As measured, BaSrTi2O6 (alloy, Pm-3m) has a smallest direct gap of 3.96 eV (film, optical transmittance). According to DFT (PBEsol), BaSrTi2O6 in P4mm (-1.5% biaxial strain in the (001) plane) has a theoretical smallest direct gap of 2.436 eV.
At the LAK level, SnSiO₄ in #4 (remark: doubtful) shows a hole mass (harmonic mean over directions) of 5.545 m_e.
According to Stillinger-Weber (force field), CdHgS₂ in #156 (-0.75% biaxial strain in the (0001) plane) has an energy relative to the unstrained cell of 1.122 meV/atom and a mean in-plane stress, positive in tension of -0.967 GPa.
According to LAK, InBi in F-43m (+1% biaxial strain in the (110) plane) (remark: doubtful) has a density of states within about 0.2 eV of the Fermi level of 0.035 states/eV per atom.
At the DFT (PBEsol) level, CdMgAsCl in R3m (at 1 GPa) shows a volume of 27 Å³/atom.
In the lab, GeSSe (α) shows a density of 4 g/cm³. At the PBE+D3(BJ) level, GeSSe in #156 shows a lattice constant a of 3.505 Å, a lattice constant c of 5.831 Å, a density of 4.917 g/cm³, a mean distance to the nearest neighbour of 2.479 Å, a shortest distance from Se to its first shell of neighbours of 2.534 Å and a longest distance from Se to its first shell of neighbours of 2.534 Å.
According to DFT (PBE), MgMnZnN₃ in #9 (-1.2% biaxial strain in the (100) plane) has a volume of 12 Å³/atom.
According to DFT (PBEsol), TaNb2Co8Ni in Pmm2 has a magnetic moment of 0.3 μB/atom.
According to PBE+D3(BJ), Sn2ZnO3 in P4/nmm (remark: without LO-TO splitting) has a highest zone-center phonon of 577 cm-1.
According to DFT (PBE), In2GaAsSb2 in P3m1 (remark: doubtful) has an elastic constant C13 of 22.04 GPa, an elastic constant C33 of 85.05 GPa and an elastic constant C44 of 20.97 GPa.
At the DFT (PBEsol) level, Ag₂Mg₂CO in #160 shows a density of 5.791 g/cm³, a mean distance to the nearest neighbour of 2.265 Å, a lattice constant a of 3.945 Å, a lattice constant c of 18.66 Å and a mean distance from the Ag site to its first shell of neighbours of 2.556 Å.
At the DFT (PBE) level, a sheet of HfSnSe2Te2 (remark: doubtful) shows a work function of 5.4 eV.
At the DFT (PBE) level, La₂HfGeO₇ in #8 (at 5 GPa) shows an electron effective mass of 0.72 m_e.
At the DFT (PBEsol) level, ScGa3O6 in Cm shows a theoretical smallest direct gap of 2.605 eV.
In the lab, unstrained Cu2ZnSnSe4 (I-42m) shows a volume of 22.93 Å³/atom (diffraction). At the DFT (r2SCAN) level, Cu2ZnSnSe4 in I-42m (+2.4% biaxial strain in the (001) plane) shows a volume of 24 Å³/atom.
According to DFT (PBEsol), HfRuCoNi in #216 has a formation energy of -0.1 eV/atom.
At the DFT (PBEsol) level, LuZrTaV in #25 shows a density of states within about 0.2 eV of the Fermi level of 1.020 states/eV per atom and a mean Fermi velocity of 3.148 10⁵ m/s.
According to PBEsol+SOC, a nanosheet of WReS₂Se₂ (remark: doubtful) has a work function of 4.6 eV.
According to DFT (PBEsol), a nanosheet of HfTiSe₆ has a mean distance to the nearest neighbour of 2.525 Å, a height between the outermost atoms of 6.035 Å, a lattice constant a of 3.590 Å, a lattice constant b of 5.265 Å and a mean distance from the Se site to its first shell of neighbours of 2.621 Å.
According to DFT (PBE), TaGe in #225 has a volume of 18 Å³/atom.
At the DFT (PBEsol) level, CuMn2AsSe4 in Cm (+2% biaxial strain in the (001) plane) shows a lattice constant a of 14.17 Å, a lattice constant b of 4.111 Å, a lattice constant c of 6.319 Å, a density of 5.125 g/cm³, a mean distance to the nearest neighbour of 2.412 Å and a shortest distance from Mn to its first shell of neighbours of 2.416 Å.
In the lab, BaCl2 (Pnma) shows a refractive index of 1.73 (α, at 589 nm). At the DFT (PBEsol) level, barium dichloride in #62 shows a lowest optical phonon at the zone centre (negative if imaginary) of 32.37 cm⁻¹, a mean electronic relative permittivity of 3.394 and a long-wavelength refractive index (mean over directions) of 1.842.
At the PET-OMat-S+D3(BJ) (machine-learned potential) level, Cs₄CdNi₃F₁₂ in #166 (+3.6% biaxial strain in the (0001) plane, other dimensions held) shows an energy relative to the unstrained cell of 13.46 meV/atom and a mean in-plane stress, positive in tension of 3.232 GPa.
At the SCAN level, In₂GaP₂As in #44 shows an electron effective mass of 0.07 m_e.